PET-OMat-S (machine-learned potential) run on ordered Sn0.5Ge0.5 (C2/m, #12) (remark: metallic, and in good metals electrons carry most of the heat; the lattice part leaves out scattering by electrons, so may be too high) finished: mean lattice thermal conductivity at 300 K = 15.78 W/(m K), mean lattice thermal conductivity at 300 K with a single isotope of each element = 16.69 W/(m K)
PET-MAD-S 1.6 (machine-learned potential) run on ordered GaAs0.6Sb0.4 (Imm2, #44) finished: mean lattice thermal conductivity at 300 K = 18.97 W/(m K), mean lattice thermal conductivity at 300 K with a single isotope of each element = 19.32 W/(m K)
PET-OMat-S (machine-learned potential) run on Al5GaP6 (P-4m2, #115), pressure: 4 GPa finished: mean lattice thermal conductivity at 300 K = 44.73 W/(m K), lattice thermal conductivity across the c axis at 300 K = 49.60 W/(m K), lattice thermal conductivity along the c axis at 300 K = 34.99 W/(m K), mean lattice thermal conductivity at 300 K with a single isotope of each element = 45.37 W/(m K)
PET-OMAD-S (machine-learned potential) run on θ-alumina (C2/m, #12), +0.8% strain applied along the [100] axis finished: mean lattice thermal conductivity at 300 K = 34.53 W/(m K), mean lattice thermal conductivity at 300 K with a single isotope of each element = 34.59 W/(m K) [experiment: unstrained Al2O3 (phase not stated): thermal conductivity = 0.35 W/(cm K) (ceramic, 99.7 grade)]
DFT-r2SCAN run on hafnium oxide (Pbcn, #60) (remark: doubtful: two programs disagree under PBEsol) finished: mean lattice thermal conductivity at 300 K = 12.86 W/(m K), mean lattice thermal conductivity at 300 K with a single isotope of each element = 12.91 W/(m K) [experiment: HfO2 (monoclinic, P21/c): thermal conductivity = 1.14 W/(m K)]
DFT-PBEsol run on ordered Mg0.25Hg0.75Te (R3m, #160) (remark: doubtful) finished: mean lattice thermal conductivity at 300 K = 1.430 W/(m K), lattice thermal conductivity along the c axis at 300 K = 0.856 W/(m K), mean lattice thermal conductivity at 300 K with a single isotope of each element = 1.437 W/(m K)
PET-OMat-S (machine-learned potential) run on ordered Ge0.5Si2.5N4 (F-43m, #216), +1.6% strain applied along the [111] axis finished: mean lattice thermal conductivity at 300 K = 57.57 W/(m K), lattice thermal conductivity across the c axis at 300 K = 57.90 W/(m K), lattice thermal conductivity along the c axis at 300 K = 56.91 W/(m K), mean lattice thermal conductivity at 300 K with a single isotope of each element = 61.11 W/(m K)
PET-OMAD-S (machine-learned potential) run on As3B2Ga (I-4m2, #119) finished: mean lattice thermal conductivity at 300 K = 57.77 W/(m K), lattice thermal conductivity across the c axis at 300 K = 70.42 W/(m K), mean lattice thermal conductivity at 300 K with a single isotope of each element = 60.27 W/(m K)
PET-OMAD-S (machine-learned potential) run on germanium, pressure: 1 GPa finished: mean lattice thermal conductivity at 300 K = 43.42 W/(m K), mean lattice thermal conductivity at 300 K with a single isotope of each element = 48.25 W/(m K) [experiment: Ge (Fd-3m) at ambient pressure: thermal conductivity = 0.599 W/(cm K) (300 K, high-purity)]
DFT-r2SCAN run on Nowotny–Juza lithium zinc arsenide finished: mean lattice thermal conductivity at 300 K = 6.749 W/(m K), mean lattice thermal conductivity at 300 K with a single isotope of each element = 6.984 W/(m K)
DFT-r2SCAN run on Ca3F8Hg (Pm-3m, #221) (remark: doubtful: two programs disagree under PBEsol) finished: mean lattice thermal conductivity at 300 K = 4.233 W/(m K), mean lattice thermal conductivity at 300 K with a single isotope of each element = 4.245 W/(m K)
DFT-r2SCAN run on tin disulfide (I-42d, #122) finished: mean lattice thermal conductivity at 300 K = 2.309 W/(m K), lattice thermal conductivity across the c axis at 300 K = 1.862 W/(m K), lattice thermal conductivity along the c axis at 300 K = 3.203 W/(m K), mean lattice thermal conductivity at 300 K with a single isotope of each element = 2.342 W/(m K) [experiment: SnS2 (P-3m1): thermal conductivity = 3.45 W/(m K) (nanostructure, 16 nm, in the basal plane, 295 K, microfabricated thermoelectric measurement platform)]